Calculated properties

L21 Mn2VAl was studied in BLYP, where its net magnetization equals 0.50 μB per atom. Experimentally, it has a saturation moment per atom of 0.485 μB (full Heusler, 5 K, magnetisation).

Within OFR2, cubic CoSe2 (Pa-3, no. 205) is found to have a net magnetization of 0.32 μB per atom.

GdAgGe (P-62m, no. 189) was studied in HSE06+D3 (remark: in its own antiferromagnetic order), where its net magnetization equals 0.00 μB per atom.

A15 V3Ge was studied in BLYP, where its net magnetization equals 0.00 μB per atom.

Within vdW-DF3-opt2, Mn3Ta2O8 (I41/a) (remark: in its own antiferromagnetic order) is found to have a net magnetization of 0.00 μB per atom.

orthorhombic Cr3C2 was studied in rVV10, where its net magnetization equals 0.00 μB per atom.

Within optB88-vdW, EuB6 (Pm-3m, no. 221) is found to have a net magnetization of 0.98 μB per atom. As measured, it has a net moment of 1 μB/atom.

Within PBE0, BaCuB2O5 (C2, no. 5) is found to have a net magnetization of 0.11 μB per atom.

Fe3P (I-4) was studied in revTPSS, where its net magnetization equals 1.43 μB per atom. When it is measured, the saturation moment per atom is 1.35 μB.

KFeO2 (Pbca, no. 61) was studied in PBE0 (remark: in its own antiferromagnetic order), where its net magnetization equals 0.00 μB per atom.

Tl-2212 (Tl2Ba2CaCu2O8) was studied in MS2 (remark: in its own antiferromagnetic order), where its net magnetization equals 0.00 μB per atom.

Within r2SCAN+U, garnet-type Co3Al2Si3O12 (remark: in its own antiferromagnetic order) is found to have a net magnetization of 0.00 μB per atom.

skutterudite PrRu4P12 was studied in optB88-vdW (remark: 4f moments left out), where its net magnetization equals 0.00 μB per atom.

Within revPBE, LuRh2 Laves phase is found to have a net magnetization of 0.00 μB per atom.

Within GGA-PBEsol, Ca3Cr2Si3O12 (Ia-3d, no. 230) (remark: in its own antiferromagnetic order) is found to have a net magnetization of 0.00 μB per atom.

Ca4GdO(BO3)3 (Cm, no. 8) was studied in AM05, where its net magnetization equals 0.39 μB per atom.

Within HSE06+D3, cementite (Fe3C) is found to have a net magnetization of 2.05 μB per atom. Experimentally, Fe3C (Pnma) has a saturation moment per atom of 1.2 μB (cementite, 291 K, average per Fe atom at 18 C).

Within HSE, hexagonal Pd2Ge is found to have a net magnetization of 0.08 μB per atom.

Heusler Ni2ZrAl was studied in r2SCANh, where its net magnetization equals 0.23 μB per atom.

La5Ge3 (P63/mcm, no. 193) was studied in revTPSS, where its net magnetization equals 0.00 μB per atom.

FeBr2 (P-3m1, no. 164) was studied in revPBE (remark: it relaxed far from the starting structure), where its net magnetization equals 1.33 μB per atom. Experimentally, it has a saturation moment per atom of 1.416 μB (in a saturating field, 4.2 K, magnetization above the metamagnetic transition at 3.15 T).

GdFe3(BO3)4 (R32) was studied in PBE+U (remark: in its own antiferromagnetic order), where its net magnetization equals 0.00 μB per atom.

Within revPBE, FeOCl (Pmmn, no. 59) (remark: it relaxed far from the starting structure; in its own antiferromagnetic order) is found to have a net magnetization of 0.00 μB per atom.

CuSO4·5H2O (P-1) was studied in HSE06+D3, where its net magnetization equals 0.05 μB per atom.